First-principles data

## gallium tantalum oxide GaTa3O9 (space group #15)
HSE06 results
magnetic moment per atom: 0.0 μB per atom

## KSnO(AsO4) (space group #33)
HSE06 results
computed bandgap: 4.3 eV

## magnesium zinc oxide Mg2ZnO3 (space group #164), (10-12) slab
r²SCAN results
surface energy γ: 1.0 J m-2

## Ag2CdSiS4 (space group #7)
DD-r2SCANH with spin-orbit coupling results
computed bandgap: 3.0 eV
observed: Ag2CdSiS4 (Pmn21): band gap = 2.56 eV (powder, diffuse reflectance)

## Pd5SnSi (space group P4/mmm), (101) surface
r²SCAN results
surface energy γ: 1.5 J m-2

## stannite CuZn2InS4(110) slab
HSE06, as a correction to r2SCAN+rVV10 results
HSE06 ionization potential: 6.13 eV
EA (HSE06, most stable surface): 3.93 eV

## MgTeO4 (space group P2/c)
HSE06+D3 results
computed bandgap: 3.9 eV

## Mg4Al intermetallic (space group #12)
r2SCAN+rVV10 results
volume per atom: 21 Å³ per atom

## magnesium mercury cadmium telluride MgHg2CdTe4 (space group #121), (001) slab
r2SCAN+rVV10 results
ionisation potential from a semi-local functional: 5.33 eV
electron affinity at the semilocal level: 4.61 eV

## Ta3MnFe8 intermetallic (space group #160), (10-17) slab
r²SCAN results
surface energy γ: 2.8 J m-2

## RePt8 intermetallic (space group #139), (110) slab
r²SCAN results
surface energy γ: 1.8 J m-2

## bismuth manganese oxide BiMn2O6 (space group #162)
HSE06 results
computed smallest valence-to-conduction band separation at the same k-point: 1.65 eV

## palladium telluride Pd6Te (space group #166)
r²SCAN results
D_calc: 11.43 g/cm³
decomposition energy (negative if stable): 43 meV/atom
cohesion energy: 3.97 eV/atom
electronic DOS g(EF): 0.67 per eV per atom

## Ag2SnTe3 (space group Cc)
r2SCAN+rVV10 results
magnetic moment per atom: 0.0 μB per atom

## AgMgGaSe3 (space group C2221), neutral Ag vacancy, Ag-rich
r2SCAN+rVV10 results
defect formation enthalpy ΔHf: 1.0 eV

## tetragonal calcium disilicide
r²SCAN results
D_calc: 2.61 g/cm³
decomposition energy (negative if stable): 24 meV/atom
cohesion energy: 4.21 eV/atom
electronic DOS g(EF): 0.25 per eV per atom
observed: density = 2.58 g/cm³ (α-ThSi2 type, high-pressure high-temperature synthesised form, X-ray diffraction)